First-principles data

| crystal | space group | case | functional | remark | result | experiment |
|---|---|---|---|---|---|---|
| NiAs-type AuSn | - | - | r2SCAN, from the Fermi surface | - | average unscreened plasma frequency 7.35 eV | - |
| LiNb2O5 | No. 2 | no spin | DFT (r2SCAN) | - | formation energy per atom -2.73 eV/atom | - |
| Ba3P6O6N8 | P-3 | (11-21) surface | DFT (r2SCAN) | - | surface energy γ 0.92 J/m² | - |
| Ti2Co | No. 227 | - | DFT (r2SCAN) | - | net magnetic moment μ 0.00 μ_B/atom | - |
| HoWC2 | No. 62 | - | r2SCAN, for the best-conducting or the mean polarisation | above a zero of ε1 at 1.26 eV that is too damped to count | first plasmon energy E_p (best-conducting or mean polarisation) 17.27 eV | - |
| GaGe2Sb | No. 160 | - | DFT (r2SCAN) | - | calculated density 5.40 g/cm³; energy relative to the most stable decomposition products 61 meV atom⁻¹; cohesive energy (E_coh) 3.34 eV/atom; DOS(E_F) 0.02 per eV per atom | - |
| SrIrIn2 | No. 63 | - | r2SCAN+rVV10 | - | spectral width of the hyperbolic region 0.00 eV; metric chroma (C*) 5; L* 75; CIE a* 5; b* value 2; lowest principal plasma energy 2.90 eV | - |
| Lu2MoO6 | No. 150 | - | r2SCANh | - | volume per atom 12.7 Å³ per atom | - |
| BaSr3Zr4O12 | No. 123 | - | r2SCANh | without LO-TO splitting | highest-frequency Γ mode without LO–TO splitting 797 cm⁻¹ | - |
| zinc orthosilicate phase III | - | - | DFT (r2SCAN) | - | lattice thermal conductivity along the most conductive direction at 300 K (BTE, r2SCAN) 12.72 W m⁻¹ K⁻¹ | - |
| MnOs3 (0001) surface | No. 194 | - | DFT (r2SCAN) | - | surface energy γ 2.67 J/m² | - |
| Bi2ScS4Cl | No. 12 | - | r2SCAN+rVV10 | - | net magnetic moment μ 0.00 μ_B/atom | - |
| KLiHgTe2 | No. 119 | - | r2SCAN+rVV10 | - | net magnetic moment μ 0.00 μ_B/atom | - |
| ordered BeTe0.75Se0.25 | No. 215 | temperature: 300 | Boltzmann equation in PET-MAD, on a structure that the potential relaxed and DFT didn't | - | relative coherence contribution to the lattice thermal conductivity at 300 K (BTE, machine-learned potential) 1.00 %; MLIP-BTE ratio of four-phonon to total scattering for heat-conducting modes at T = 300 K 7.0 %; mean free path above which phonons carry half of the heat at 300 K (Boltzmann transport, machine-learned potential) 155.9 nm; aa component of the lattice thermal conductivity tensor at 300 K (phonon Boltzmann equation, ML interatomic potential) 37.78 W m⁻¹ K⁻¹; b-axis lattice thermal conductivity at 300 K (machine-learned interatomic potential, phonon BTE) 37.78 W m⁻¹ K⁻¹; phonon thermal conductivity along the c axis at 300 K from the BTE with an ML potential 37.78 W m⁻¹ K⁻¹ | - |
| Sr2As | R-3m | - | r2SCAN+rVV10 | - | calculated density 3.25 g/cm³; cohesive energy (E_coh) 3.36 eV/atom; DOS(E_F) 0.305 per eV per atom | - |
| C11b HfPd2 | - | - | DFT (r2SCAN) | - | volume per atom 16.8 Å³ per atom | - |
| Ba3Sn2 | No. 96 | - | DFT (r2SCAN) | - | κ_L along a at 300 K (BTE, r2SCAN) 0.72 W m⁻¹ K⁻¹; b-axis lattice thermal conductivity at 300 K from the Boltzmann transport equation with r2SCAN 0.72 W m⁻¹ K⁻¹; phonon thermal conductivity along the c axis at 300 K from r2SCAN Boltzmann transport calculations 0.71 W m⁻¹ K⁻¹; phonon mean free path at 50% cumulative lattice thermal conductivity at 300 K (BTE, r2SCAN) 17.9 nm; r2SCAN-BTE orientationally averaged lattice thermal conductivity at 300 K in the isotopically pure limit 0.72 W m⁻¹ K⁻¹; four-phonon scattering fraction for heat-carrying modes at 300 K from the Boltzmann transport equation with r2SCAN 7.0 % | - |
| MgZrN2 | No. 141 | - | G₀W₀@r2SCAN | - | G0W0 onset of fast impact ionisation for electrons 7.92 eV; computed G₀W₀ bandgap E_g entering the impact ionisation rates 1.67 eV; onset energy of fast impact ionization for holes (G0W0) 4.5 eV; G0W0 electron lifetime at 15 eV above the CBM 0.94 fs | - |
| Ca2Mo3O8 | No. 2 | - | r2SCAN+U | - | minimum optical vibrational frequency 131 cm⁻¹ | - |
| K2Hf2S5 | C2/m | - | r2SCAN+rVV10 | - | calculated density 4.41 g/cm³; energy relative to the most stable decomposition products 9 meV atom⁻¹; cohesive energy (E_coh) 5.17 eV/atom | - |
| Y2Mo3O12 | Pba2 | - | r2SCANh | - | volume per atom 16.6 Å³ per atom | volume = 16.54 Å³/atom (293 K, diffraction) |
| Fe8Al2Si | No. 12 | - | Meep, on r2SCAN | - | contrast of the reticle's dense line/space pattern 97.8 %; two-pitch best-focus delta of the mask 5.7 nm | - |
| MnPt7 | Fm-3m | (111) surface | DFT (r2SCAN) | - | surface energy γ 1.68 J/m² | - |
| MgAl2S4 | Pnma | - | the Bethe-Salpeter equation for an X-ray absorption spectrum (on r2SCAN's bands) | at one of S's 3 sites | σ_abs at the first S K-edge XAS peak (BSE) 0.19 Mb | - |